Formula, Symmetry, System, Functional, Volume [Å³ per atom], expt.
IrMn2B2, Cmmm, -, PET-OMat-S (machine-learned potential), 9.7, -
InZn2AgO4, I-42m, -2% uniaxial strain parallel to [110], r²SCAN, 13.7, -
NaNCO, R3m, -, PET-MAD-S 1.6 (machine-learned potential), 13.9, volume 13.93 Å³/atom (diffraction)
Cs2InGaSe4, C2, -, PET-OMat-S+D3(BJ) (machine-learned potential), 35.4, -
silver sesquioxide, Fdd2, biaxially strained by -2% in the (100) plane, r2SCAN0, 11.9, unstrained Ag2O3 (Fdd2): volume 12.36 Å³/atom (diffraction)
t-zirconium oxide, -, -, PET-MAD-S 1.6 (machine-learned potential), 11.3, volume 11.13 Å³/atom (diffraction)
Mg3Ru, P63/mmc, -, MACE-MPA-0 (machine-learned potential), 17.5, -
Ge3Si2C, I-4m2, biaxially strained by +0.5% in the (001) plane, r²SCAN, 18.1, -
Al2GaB2N5, Imm2, 8 GPa, GGA-PBEsol, 8.4, -
PbLaSbO6, P312, biaxially strained by +2% in the (11-20) plane, GGA-PBEsol, 15.1, -
In2Pd3W, P4/mmm, -, HSE, 16.5, -
AuGeP, P3m1, -, r²SCAN, 17.6, -
tetragonal WCaSr2O6, -, -, GGA-PBEsol, 13.7, "WCaSr2O6 (P21/c): volume 13.84 Å³/atom (293 K, diffraction)"
Ca2SnO4, Imma, -, r²SCAN, 14.6, Ca2SnO4 (Pbam): volume 13.02 Å³/atom (diffraction)
MgCa4, I4/m, -, r²SCAN, 38.7, -
BaCF, C2/m, biaxially strained by +2.4% in the (001) plane, PET-MAD-S 1.6 (machine-learned potential), 22.1, -